First-principles data

We ran HSE06 on PtMn₂Ge in P4/mmm (uniaxially strained by -3.6% along [100], zero transverse strain) and found that its calculated VBM–CBM gap is 0.00 eV.
When Ag3TaS3Te in R3m is calculated with rSCAN, the calculated VBM–CBM gap is 1.92 eV.
When NaAuPbSe2 in P2/c is calculated with HSE06, the calculated VBM–CBM gap is 1.43 eV.
When In3PAsSb in Cm is calculated with GW (G0W0 from HSE06), the calculated VBM–CBM gap is 0.49 eV.
We ran HSE06 on YLaCa₄N₄ in P2/m and found that its calculated VBM–CBM gap is 0.00 eV.
When CaHgF4 in P4/mmm is calculated with TPSSh, the calculated VBM–CBM gap is 3.73 eV.
When Sr₆STeSe₄ in C2/m is calculated with HSE06, the calculated VBM–CBM gap is 2.94 eV.
We ran r2SCAN+D3(BJ)-ATM on Ta₂Zn₃O₈ in Cmce and found that its calculated VBM–CBM gap is 4.15 eV. In the lab, Ta2Zn3O8 (C2/c) shows a band gap of 4.5 eV (powder, UV-Vis diffuse reflectance).
When TaAlBa₂O₆ in Fm-3m (+1.5% axial strain in the [001] direction) is calculated with CAM-B3LYP, the calculated VBM–CBM gap is 8.27 eV.
We ran GW (G0W0 from r2SCAN) on Ag₃PS₄ in Pmn2₁ (biaxial ε∥ = -1%, (100) plane) and found that its calculated VBM–CBM gap is 2.24 eV. Experiment gives unstrained Ag3PS4 (Pmn21) an optical gap of 2.43 eV (at room temperature, by diffuse reflectance).
We ran HSE06 on RbKScF5 in Pmmm (on the lattice of RbKAlF5) and found that its calculated VBM–CBM gap is 9.11 eV.
We ran HSEsol on WK₂OCl₅ in I4mm and found that its calculated VBM–CBM gap is 0.00 eV.